DFT results

* SrZrO2 (R3m), (11-20) surface, 5.4 Å film: MACE-MPA-0 (machine-learned potential) surface energy 0.46 J/m^2
* α-germanium selenide (Pnma, #62), nanosheet, 2-layer: hybrid DFT (HSE06) calculated E_g (direct) 1.478 eV; vs experiment: GeSe (Pnma): smallest direct gap = 1.52 eV (nanostructure, 4 layers, diffuse reflectance)
* ThOs₂Si₂ (I4/mmm, #139): DFT (PBEsol) DOS within ~0.4 eV of E_F 0.493 states/eV per atom
* TiSSe (P3m1, #156): PBE+D3(BJ) mean atomic volume 19.3 Å³ per atom
* T2-MgAl₂C₂, (101̄1) facet, 10.5 Å thick film: PW91 conduction band minimum below the vacuum level 1.93 eV
* LaYAl2O6 (P4/mmm): MACE-MPA-0+D3(BJ) (machine-learned potential) mixing enthalpy with respect to Pm3̄m LaAlO₃ and Pm3̄m YAlO₃ 3.232 meV per atom
* trigonal Te (P3121), (0001) surface, 6.0 Å film: MACE-MPA-0 (machine-learned potential) (remark: doubtful) surface energy 0.27 J/m^2
* 2H-molybdenum diselenide (P6₃/mmc, #194), neutral V_Mo defect, 24 atoms per supercell: PBE0 (remark: doubtful) calculated largest E_g near the Fermi energy 0.821 eV, calculated energy gap between occupied and unoccupied states 0.821 eV; vs experiment: undoped MoSe2 (2H, P63/mmc): band gap = 1.1 eV (indirect)
* Mg3PAs (Pmm2), neutral Mg vacancy (site 1 of 3), 30-atom cell: DFT (r2SCAN) largest single-site spin moment (m_max) 0.213 μB
* Sn2S3Se (P3m1), neutral Se vacancy, 24-atom cell, from the pure elements: DFT (r2SCAN) (remark: doubtful: it includes the strain energy of another functional's geometry) defect formation energy 1.57 eV
* PbScAlSnO6 (R3): DFT (LDA) (remark: doubtful: it includes the strain energy of another functional's geometry) mixing enthalpy with respect to R3 PbAl₂SnO₆ and R3 PbSc₂SnO₆ -10.68 meV per atom
* HfGeZrTiO₈ (Pm, #6), N_O defect (next to 1 Hf and 2 Ti), x_N = 12.5%: LAK net spin magnetic moment per cell 1 μB, largest single-site spin moment (m_max) 0.589 μB
* D022-TiGa₃, (100) facet, 3.8 Å thick film: DFT (r2SCAN) (remark: doubtful) DOS within ~0.2 eV of E_F 0.599 states/eV per atom
* PbZnS2 (R3m), (11-20) surface, 5.8 Å film: HSE06@PBE calculated electronic band gap 2.50 eV
* β-diplatinum silicide: DFT (PBEsol) DOS within ~0.4 eV of E_F 0.200 states/eV per atom
* α-lithium gallate (R3̄m, #166), (112̄0) facet, 8.7 Å thick film: r2SCAN+D3(BJ) ionization potential (IP) 6.17 eV
* Ta₃B₄ (Immm, #71), (010) facet, 8.2 Å thick film: DFT (r2SCAN) work function Φ 4.65 eV
* α-gallium oxide (R3̄c, #167), neutral V_Ga defect, 40-atom supercell, O-rich conditions: DFT (r2SCAN) defect formation energy 4.54 eV
* Ga₂TeSe (P3m1, #156), nanosheet, 2-layer: PBE+D3(BJ) avg. NN distance r_NN 2.518 Å, thickness excluding van der Waals radii 12.87 Å, mean layer spacing 7.843 Å
* InGaP₂ (P3m1, #156): DFT (PBEsol) mean atomic volume 22.6 Å³ per atom
* AlGaP₂ (Pmmn, #59), (001) facet, 7.2 Å thick film: DFT (LDA) (remark: doubtful) DOS within ~0.2 eV of E_F 0.260 states/eV per atom
* Ag₉InGaBi (P3, #143), neutral Agᵢ defect, 36-atom supercell, referenced to the pure elements: DFT (LDA) (remark: doubtful: it includes the strain energy of another functional's geometry) defect formation energy -0.56 eV
* SnO2 (P3221), (0001) surface, 6.3 Å film: MS2 calculated E_g (direct) 1.724 eV; vs experiment: SnO2 (P42/mnm): band gap = 3.6 eV (n-type)
* TaNbCN (P6₃mc, #186), -0.8% biaxial strain in the (0001) plane: DFT (PBEsol) cell length a 3.076 Å, cell length c 10.60 Å
* Na2CuTiS4 (P-6m2), Ta substituting for Ti, 1 in 4: DFT (PBE) (remark: doubtful) DOS within ~0.4 eV of E_F 0.510 states/eV per atom
* HfTiNi2Sn2 (Pmn21), (110) surface, 3.8 Å film: DFT (r2SCAN) surface energy 1.91 J/m^2
* hexagonal BaVSe₃: hybrid DFT (HSE06) net magnetic moment μ 0.20 μB per atom
* Y₃TlP₄ (Pm3̄m, #221): DFT (LDA) DOS within ~0.4 eV of E_F 0.297 states/eV per atom
* TiIrO4 (Cmmm), (100) surface, 12.8 Å film: DFT (LDA) (remark: doubtful: it includes the strain energy of another functional's geometry) surface energy 1.71 J/m^2
* cubic TiS2 (Fd-3m): hybrid DFT (HSE06) calculated E_g (direct) 0.260 eV
* Mg₂PtO₄ (Imma, #74), Ag_Mg defect (4-fold site), 1 of 8 replaced: DFT (PBE) (remark: doubtful: it includes the strain energy of another functional's geometry) substitutional energy 5.72 eV
* In3Ga5N8 (P3m1), neutral Ga vacancy (site 1 of 5), 48-atom cell: DFT (LDA) net spin magnetic moment per cell 2.969 μB, largest single-site spin moment (m_max) 0.710 μB